Computed values

With PBEsol, we obtain for AgAl4La2Pt5 (Cmmm) a bulk modulus B of 147 GPa.

Calculations on BrCsIRb (Imm2) with r2SCAN yield an E_form of -2.0 eV per atom.

With r2SCAN+D3(BJ), we obtain for As2Cd2O8Sr (R-3) an electron effective mass m* of 0.30 mₑ.

With PBEsol, we obtain for HgCd3S3Te (R3m) an E_form of -0.5 eV per atom.

With optB88-vdW, we obtain for Ba2Y2AgAuSe2Te4 (Amm2) (remark: doubtful: it includes the strain energy of another functional's geometry) an E_form of -1.4 eV per atom.

With LAK, we obtain for MoNi2 (P6/mmm) an E_form of 0.1 eV per atom.

With PBEsol, we obtain for Al3Ir2Rh (Cmmm) (+2% biaxial strain parallel to (001), zero out-of-plane strain) (remark: without LO-TO splitting) a highest phonon wavenumber at q = 0 (without LO–TO splitting) of 338 1/cm.

With LDA, we obtain for Cu2GeMgSe3Te (Cm) a volume of 23 Å³/atom.

With PBEsol, we obtain for BeZn3Te3S (Cm) a hole effective mass (harmonic mean over directions) of 0.257 mₑ, a Voigt–Reuss–Hill shear modulus of 29.97 GPa, a VRH-averaged elastic modulus E of 76.77 GPa, a highest phonon frequency at q = 0 for the cell used in the calculation of 502.0 1/cm, a mixing energy relative to BeZn3Te4 and BeZn3S4 in the I-42m structure of 30.45 meV atom⁻¹ and a ν_H of 0.281.

With HISS, we obtain for GeSiZr4 (I422) (-4.5% isotropic strain within the (100) plane) an electronic density of states near the Fermi level (within about 0.2 eV) of 0.307 states/eV per atom, an energy difference ΔE with respect to the unstrained lattice of 79.54 meV atom⁻¹ and a ⟨σ_∥⟩ (tension positive) of -15.74 GPa.

With SevenNet-0 (machine-learned potential), we obtain for CaGeP2 (I-42d) an E_form of -0.5 eV per atom.

With PBEsol, we obtain for Al3As3GaSb (Cm) (-1% isotropic strain within the (100) plane) a theoretical band gap E_g of 0.8 eV.

Calculations on RhSn2 (I4/mcm) (+1% isotropic strain within the (001) plane) with PBEsol (remark: without LO-TO splitting) yield a highest phonon wavenumber at q = 0 (without LO–TO splitting) of 235 1/cm.

With OFR2, we obtain for MnNi2 (Fd-3m) (remark: not the ground state) an E_form of 0.0 eV per atom.

Calculations on PrFe2 (Fd-3m) with r2SCAN (remark: doubtful: the run may have ended in a false, metastable or unconverged electronic or spin state) yield a net magnetization of 2.0 μ_B/atom.

Calculations on Ca2PtBi3 (R32) with PET-OMat-S (machine-learned potential) (remark: doubtful: this method may have relaxed the cell to another structure than the given one) yield a highest phonon frequency at q = 0 for the cell used in the calculation of 188.1 1/cm.

Calculations on Ag2F5OSb (Imm2) with r2SCAN yield a lowest optical phonon frequency at Γ (imaginary shown as negative) of -39.09 1/cm, a relative permittivity ε_r (electronic contribution, averaged over directions) of 2.376 and a long-wavelength refractive index n_∞ averaged over polarisation directions of 1.542.

Calculations on Ta3Nb3CN2 (P3m1) with PET-OMAD-S (machine-learned potential) yield an E_form of -0.8 eV per atom.

Calculations on AlAs7Ga5In (R3m) with r2SCAN (remark: without LO-TO splitting) yield a highest phonon wavenumber at q = 0 (without LO–TO splitting) of 373 1/cm.

Calculations on Au4Si (I-42m) (-3% uniaxial strain along [110]) with optB88-vdW yield a volume of 18 Å³/atom.

Calculations on AgCa10Cu (I4/mmm) (+1.2% isotropic strain within the (110) plane) with r2SCAN (remark: without LO-TO splitting) yield a highest phonon wavenumber at q = 0 (without LO–TO splitting) of 179 1/cm.

Calculations on PdAu2Zn (I-4m2) with WC yield an electronic density of states near the Fermi level (within about 0.2 eV) of 0.252 states/eV per atom and a ⟨v_F⟩ of 10.67 10⁵ m/s.

Calculations on Ga3AlSbAs3 (Amm2) with HSE06 yield a theoretical band gap E_g of 1.0 eV.

Calculations on In3Zr5 (Cmmm) (with the lattice vectors of Ti5In3) with PBEsol (remark: without LO-TO splitting) yield a highest phonon wavenumber at q = 0 (without LO–TO splitting) of 272 1/cm.

With LDA, we obtain for O6PtSrTe (P312) (-3% isotropic strain within the (0001) plane) a volume of 13 Å³/atom.

With SevenNet-l3i5 (machine-learned potential), we obtain for GeLi2SSe3Sn (Cm) a volume of 25 Å³/atom.

Calculations on Ag2BaGa (R-3m) with PBEsol yield an E_form of -0.3 eV per atom.

With PBEsol, we obtain for IrPt (P4/nmm) an electronic density of states near the Fermi level (within about 0.2 eV) of 1.133 states/eV per atom, a ⟨v_F⟩ of 4.480 10⁵ m/s, a Voigt–Reuss–Hill shear modulus of 142.4 GPa, a VRH-averaged elastic modulus E of 373.5 GPa, a C11 of 563.9 GPa and a C12 of 195.1 GPa.

With MACE-MPA-0 (machine-learned potential), we obtain for hexagonal iron monogermanide (remark: without LO-TO splitting) a highest phonon wavenumber at q = 0 (without LO–TO splitting) of 324 1/cm. In the lab, FeGe (cubic B20, P213) shows a highest zone-centre phonon of 290 cm⁻¹ (single crystal, far-infrared reflectivity).

With HSE06, we obtain for BaMoO4 (barium molybdate(VI)) (I4_1/amd) a theoretical lowest direct band-gap energy E_dir of 5.473 eV. When BaMoO4 (scheelite, I41/a) is measured, the optical gap is 4.47 eV (powder, ball-milled 30 min at 850 rpm, crystallite size 27 nm, UV-Vis absorption).

Calculations on In2Se2Te2Zn (C2) with rSCAN (remark: doubtful: it includes the strain energy of another functional's geometry) yield an E_form of -0.6 eV per atom.

Calculations on AuBaF5 (P-1) with PBEsol yield a lowest optical phonon frequency at Γ (imaginary shown as negative) of -46.34 1/cm, a relative permittivity ε_r (electronic contribution, averaged over directions) of 2.374 and a long-wavelength refractive index n_∞ averaged over polarisation directions of 1.541.